{"formula": "hexagonal NiTe (10-11)", "xc": "r2SCAN", "adsorption energy of intact CO2 (r²SCAN) [eV]": -0.11}
{"formula": "RbPO3", "sg": "P21/c", "xc": "r2SCAN", "E_f [eV atom⁻¹]": -2.45, "expt.": "formation enthalpy -1237 kJ/mol (298.15 K, National Bureau of Standards evaluation of decomposition pressures)"}
{"formula": "Fe-Al compound Fe2Al13", "sg": "P-1, #2", "xc": "r2SCAN", "net magnetic moment μ [μB/atom]": 0.00}
{"formula": "rock-salt ZrC", "sg": "Fm-3m", "xc": "r2SCAN+rVV10", "E_f [eV atom⁻¹]": -1.03, "expt.": "formation enthalpy -44 kcal/mol (NaCl type, 298 K)"}